DFT results

GGA-PBE gives U2Si (space group C2/m) a density of 14.36 g/cm³, an energy above competing phases of -26 meV/atom, a cohesive energy of 6.02 eV/atom and a states at Fermi level of 1.85 per eV per atom.
r2SCAN+rVV10 gives CrMgN2 (space group Pna21, no. 33) a volume of 12 Å³ per atom.
r2SCAN+rVV10 predicts that thallium bismuth diselenide (space group R-3m, no. 166) has a volume of 30 Å³ per atom.
GGA-PBE gives Ru3PrSi2 (space group P6/mmm, no. 191) a shear modulus of 67.2 GPa and a Young's modulus of 179 GPa.
r2SCAN+rVV10 gives ZrCuSiAs-type ZnLaAsO a bulk modulus of 79 GPa.
r²SCAN gives Sc3FeO6 (space group Cm, no. 8) a volume of 12 Å³ per atom.
r²SCAN predicts that Eu2ZnSb2 (space group Pmmn) has a largest atomic moment of 6.87 μB, a magnetisation of 1.09 T, a size of the spin polarisation at Fermi level of 95 % and a lead of parallel spins over the best other order of 9 meV per magnetic atom.
a learned potential, in random cells that it relaxed and DFT didn't gives Al3V(OH)12 (space group P1) (pair: Al V) an ordering energy by a learned potential, in cells that it relaxed and DFT didn't of 0.0 meV per atom.
As measured, SrMoO4 (I41/a) has a formation enthalpy of -370.3 kcal/mol (298 K). r²SCAN gives strontium molybdate(VI) (space group P4/nbm, no. 125) a formation energy of -2.7 eV per atom.
r²SCAN predicts that HgHo3 (space group I-4, no. 82) (remark: 4f moments left out; the magnetic order is undecided) has a magnetic moment of 0.2 μB per atom.
r2SCAN+U gives CrTcF6 (space group I4/mmm) a density of 3.40 g/cm³.
PBEsol+DMFT at 600 K gives MnPbSrO4 (space group C2/m, no. 12) (double counting: following, kelvin: 600) a magnetic ions' share of the states at the poorer edge of that gap of 32 %.
r²SCAN predicts that SnAu2Na2 (space group Fdd2, no. 43) has a volume of 24 Å³ per atom.
r²SCAN predicts that RbBiO2 (space group C2/c) has a density of 6.34 g/cm³ and a cohesive energy of 3.64 eV/atom.
GGA-PBE gives GaCoTb (space group Pnma, no. 62) a shear modulus of 28.9 GPa and a Young's modulus of 79 GPa.
r²SCAN gives RhSbS (space group P213, no. 198) a shear modulus of 81 GPa and a Young's modulus of 201 GPa.
r²SCAN predicts that SnLa (space group Pm-3m, no. 221) (spin polarization neglected) has a formation energy of -0.7 eV per atom.
r2SCAN+U gives NaCuNiF6 (space group P-31c) a computed least direct gap of 1.54 eV.
In the lab, AgIO3 (Pca21) shows a formation enthalpy of -171.1 kJ/mol (298 K). r²SCAN predicts that silver(I) iodate (space group P21/c, no. 14) has a formation energy of -0.3 eV per atom.
r2SCAN+rVV10 gives TiCu2K2S4 (space group C222, no. 21) a density of 3.30 g/cm³ and a cohesive energy of 4.28 eV/atom.
Measurements on V2NiTe2O10 (P-1) find a volume of 11.92 Å³/atom (293 K, diffraction). r2SCAN+U gives V2NiTe2O10 (space group P-1, no. 2) a volume of 12 Å³ per atom.
As measured, NaOH (Cmcm) has a density of 2.03 g/cm³ and a cohesive energy of 999.75 kJ/mol, or 3.4539 eV per atom (enthalpy of atomisation at 298 K). GGA-PBE gives caustic soda (space group P63/m, no. 176) a density of 1.48 g/cm³, an energy above competing phases of 27 meV/atom and a cohesive energy of 3.45 eV/atom.
GGA-PBE predicts that UNb3B6 (space group Amm2) has a density of 8.06 g/cm³, an energy above competing phases of 506 meV/atom, a cohesive energy of 6.71 eV/atom and a states at Fermi level of 0.55 per eV per atom.
r²SCAN predicts that strontium disilicide (space group P42/mmc, no. 131) has a magnetic moment of 0.0 μB per atom.
r2SCAN+rVV10 gives LiAgTe (space group F-43m) a volume of 24 Å³ per atom.
r²SCAN predicts that TaReB2 (space group Amm2) has a formation energy of -0.5 eV per atom.
r²SCAN predicts that NaBa4CuO4(CO3)2 (space group I-42m) has a density of 5.20 g/cm³ and a cohesive energy of 5.45 eV/atom.
Experimentally, K2MoCl6 (Fm-3m) has a volume of 26.55 Å³/atom (diffraction). r2SCAN+U predicts that potassium hexachloromolybdate(IV) (space group I4/mmm, no. 139) has a volume of 27 Å³ per atom.
r²SCAN gives CaCu2Ga2 (space group I4/mmm) a density of 5.78 g/cm³, an energy above competing phases of 28 meV/atom, a cohesive energy of 3.44 eV/atom and a states at Fermi level of 0.45 per eV per atom.
r²SCAN gives Al5RhY3 (space group R3m, no. 160) a density of 4.77 g/cm³, an energy above competing phases of 2 meV/atom, a cohesive energy of 4.69 eV/atom and a states at Fermi level of 0.51 per eV per atom.
r2SCAN+U gives manganous fluoride (space group P-3m1, no. 164) (remark: the magnetic order is undecided) a magnetic moment of 1.7 μB per atom.
r²SCAN gives PbInLi2 (space group P4/mmm, no. 123) a density of 6.72 g/cm³, an energy above competing phases of 27 meV/atom, a cohesive energy of 2.41 eV/atom and a states at Fermi level of 0.33 per eV per atom.